crystal; symmetry; case; functional; result; observed
Ti-Rh-Pd compound Ti4RhPd; P4/mmm; biaxially strained by -1% in the (001) plane; AM05; "density of states within about 0.2 eV of the Fermi level 0.692 states/eV per atom; energy relative to the unstrained cell 1.842 meV/atom; mean in-plane stress, positive in tension -1.975 GPa"; -
Ta-Nb-Au compound TaNb2Au6; R-3m; at a pressure of 4 GPa; OFR2; density of states within about 0.2 eV of the Fermi level 0.282 states/eV per atom; -
Zr-Pt-Al compound ZrPt6Al; P4/mmm; -; rMS-RPBEl; density of states within about 0.2 eV of the Fermi level 0.491 states/eV per atom; -
Ni3Ga2Zn; P-3m1; -; PBEsol; "density of states within about 0.2 eV of the Fermi level 0.498 states/eV per atom; shear modulus (Hill average) 44.06 GPa; Young's modulus (Hill average) 121.9 GPa; elastic constant C11 287.6 GPa; elastic constant C12 141.6 GPa; elastic constant C13 99.96 GPa"; -
Nb-Ru compound Nb3Ru; Immm; -; MS0; "density of states within about 0.2 eV of the Fermi level 0.571 states/eV per atom; mean Fermi velocity 5.546 10⁵ m/s"; -
Mg3Rh3Ge; R-3m; -; LAK; density of states within about 0.2 eV of the Fermi level 0.168 states/eV per atom; -
Ti2NbWN2; P4mm; -; TM; density of states within about 0.2 eV of the Fermi level 0.895 states/eV per atom; -
W2TiC2Si; Amm2; -; r2SCAN+SOC; density of states within about 0.2 eV of the Fermi level 0.600 states/eV per atom; -
TiTaAu; P4/nmm; -; HSE06; density of states within about 0.2 eV of the Fermi level 0.633 states/eV per atom; -
Ag-Pt compound Ag7Pt; Fm-3m; -; BEEF-vdW; density of states within about 0.2 eV of the Fermi level 0.246 states/eV per atom; -
Ba-Ir-Cu compound Ba2IrCu; R3m; at a pressure of 0.5 GPa; SOGGA11; density of states within about 0.2 eV of the Fermi level 0.685 states/eV per atom; -
W-Pt compound WPt5; P-62m; +3% axial strain in the [1-100] direction; optB88-vdW; "density of states within about 0.2 eV of the Fermi level 1.117 states/eV per atom; energy relative to the unstrained cell 9.300 meV/atom; uniaxial stress, positive in tension 5.814 GPa"; -
orthorhombic black P; -; +4.5% shear deformation between [100] and [001]; r2SCAN+D3(BJ); "density of states within about 0.2 eV of the Fermi level 0.020 states/eV per atom; energy relative to the unstrained cell 7.966 meV/atom; shear stress 2.915 GPa"; -
alpha-Co; P6_3/mmc; +1% axial strain in the [1-100] direction; PBEsol+SOC; "density of states within about 0.2 eV of the Fermi level 0.862 states/eV per atom; largest spin moment on one atom 1.587 μB; largest orbital moment on one atom, in size 0.072 μB"; unstrained Co (P63/mmc): ordered moment = 1.71 μB (powder, for Co)
Cu-Au-Zn compound Cu3AuZn4; P4/mmm; -; r2SCAN; density of states within about 0.2 eV of the Fermi level 0.241 states/eV per atom; -
Mg-Rh compound MgRh5; R32; -; HISS; density of states within about 0.2 eV of the Fermi level 0.837 states/eV per atom; -
Co-Pd compound CoPd5; P-62m; ε_biax = +2.25% in the (10-10) plane, all other strains zero; PBEsol; "density of states within about 0.2 eV of the Fermi level 1.438 states/eV per atom; spin polarisation near the Fermi level -71.58 %; largest spin moment on one atom 2.253 μB; energy relative to the unstrained cell 18.95 meV/atom; mean in-plane stress, positive in tension 8.985 GPa"; -
Sr-Zr-Au-Zn compound SrZrAu2Zn2; P-3m1; -; PBEsol; "density of states within about 0.2 eV of the Fermi level 0.642 states/eV per atom; shear modulus (Hill average) 25.93 GPa; Young's modulus (Hill average) 69.71 GPa; elastic constant C11 158.0 GPa; elastic constant C12 88.53 GPa; elastic constant C13 33.89 GPa"; -
Nb-Pd compound Nb3Pd2; I4/mmm; ε_biax = +3% in the (001) plane, all other strains zero; r2SCAN; "density of states within about 0.2 eV of the Fermi level 0.848 states/eV per atom; energy relative to the unstrained cell 39.58 meV/atom; mean in-plane stress, positive in tension 11.77 GPa"; -
ScGeS; P4/nmm; at the lattice parameters of YGeS; HSE06; density of states within about 0.2 eV of the Fermi level 0.285 states/eV per atom; -
HfTaPt4; Pmmm; -; WC; density of states within about 0.2 eV of the Fermi level 0.309 states/eV per atom; -
MgTaGe (magnesium tantalum germanide); P4/nmm; -; r2SCAN; "density of states within about 0.2 eV of the Fermi level 0.363 states/eV per atom; Drude plasma energy (mean over directions) 3.930 eV; Drude plasma energy (in the basal plane) 4.713 eV; Drude plasma energy (along c) 1.389 eV; resistivity times mean free path, ρλ (mean over directions) 20.05 10⁻¹⁶ Ω m²; resistivity times mean free path, ρλ (in the basal plane) 14.37 10⁻¹⁶ Ω m²"; -
TiAs (titanium arsenide); P4/nmm; -; HSE06; "density of states within about 0.2 eV of the Fermi level 0.516 states/eV per atom; mean Fermi velocity 5.062 10⁵ m/s"; -
Ta-W-Ag compound Ta2W2Ag; I4/mmm; -; r2SCAN; "density of states within about 0.2 eV of the Fermi level 0.782 states/eV per atom; Drude plasma energy (mean over directions) 3.767 eV; Drude plasma energy (in the basal plane) 4.200 eV; Drude plasma energy (along c) 2.703 eV; resistivity times mean free path, ρλ (mean over directions) 12.76 10⁻¹⁶ Ω m²; resistivity times mean free path, ρλ (in the basal plane) 10.48 10⁻¹⁶ Ω m²"; -